According to r²SCAN+rVV10, the (001) surface of LiGa2AsSe2 (I-4m2) has an E_surf of 0.55 J/m2. According to HSE, AgC6F5 (No. 2) has a theoretical band-gap energy of 4.09 eV. At the r²SCAN level, a neutral La vacancy in LaPtTlH2 (P63/mmc) (La-rich) shows a formation energy E_f of 3.06 eV. At the GGA-PBEsol level, Zr7Pd16Ga8Sn (Fm-3m) shows a bulk modulus B of 162 GPa. At the the study of adsorption in HSE06 (starting from r²SCAN's structures) level, the (100) surface of iridarsenite (IrAs2) (No. 14) shows a DFT-HSE06 adsorption energy of atomic hydrogen of -0.44 eV. At the r²SCAN level, the S interstitial (S(i)) in ScHf2N3 (No. 164) (remark: with one N atom pushed out of its site, with the framework broken) shows an interstitial sulfur binding energy of -5.47 eV. At the r²SCAN level, Ti6Si2B (P-62m) shows a ΔH_f of -0.70 eV per atom. According to r²SCAN, Sc2CdN (P63/mmc) has a magnetization M of 0.04 Bohr magnetons per atom. According to r²SCAN+rVV10, hexagonal Bi2Ge2Te5 (No. 164) has a ΔH_f of -0.15 eV per atom. In the lab, Bi2Ge2Te5 (P-3m1) shows a formation enthalpy of -210 kJ/mol (powder, 298 K, EMF of concentration cells). At the r²SCAN+rVV10 level, CuIn2AsSe2 (No. 119) shows a formation energy of the most stable exchange antisite pair of 0.40 eV. At the r²SCAN level, the NiIrO4 (11-1) surface (No. 13) shows an E_surf of 1.09 J/m2. According to r²SCAN, Co4Al5Si (P3m1) has a theoretical density of 5.09 g cm⁻³, a formation energy with respect to competing phases of 96 meV atom⁻¹, a cohesive energy of 4.54 eV per atom and a density of states at the Fermi level of 0.67 per eV per atom. At the r²SCANh level, La12Bi3NbO28 (No. 12) shows a theoretical E_g^SOC of 3.01 eV, a theoretical density of 6.82 g cm⁻³ and a formation energy with respect to competing phases of 3 meV atom⁻¹. According to r²SCAN, Y2SnSe (No. 63) has a magnetization M of 0.00 Bohr magnetons per atom. At the r²SCAN+U level, CeMoO4 (C2/c) shows an average volume per atom of 12.6 Å3/atom. According to r²SCAN, Na3SrMnN3 (No. 162) has a shear modulus of 14 GPa and a Young modulus of 37 GPa. According to r²SCAN+rVV10, LaGeS3 (No. 14) has a minimum energy separation to the next conduction band for states near the CBM of 0.06 eV, an electron effective mass in the lightest direction of 0.64 m0, a m*_e along the heaviest axis of 5.96 m0, an energy of the lowest opposite-spin conduction state above the conduction band minimum of 0.00 eV, a splitting between the lowest and next conduction bands at the conduction band minimum of 0.24 eV and a smallest energy separation to the next band among states near the valence band maximum of 0.28 eV. At the r²SCAN level, HgIn4P4S (No. 160) shows a ΔH_f of -0.36 eV per atom. According to r²SCAN+rVV10, the SrTe3O8 (110) surface (No. 84) has an electron affinity (semilocal DFT) of 1.86 eV and an ionization potential (semilocal DFT) of 5.05 eV. According to r²SCAN, BaMnRuP2 (No. 129) has a surface energy of the most stable facet and termination of 0.71 J/m2 and a Φ (lowest-energy face, lowest-energy termination) of 1.11 eV. According to r²SCAN, the NaCuO2 (10-1) surface (No. 12) has an E_vac − E_VBM of 5.59 eV. At the HISS level, BaCdO2 (No. 62) shows a theoretical HISS band gap of 2.93 eV and a theoretical HISS minimum direct gap minus fundamental gap of 0.13 eV. According to r²SCAN+rVV10, a neutral Ag monovacancy (V(Ag)) in K2Ag2SnSe4 (No. 13) has a net moment change per monovacancy (ΔM_vac) of 0.00 μ_B. According to r²SCAN, Cu2NiO2 (No. 15) has a theoretical density of 5.84 g cm⁻³, a formation energy with respect to competing phases of 157 meV atom⁻¹ and a cohesive energy of 4.24 eV per atom.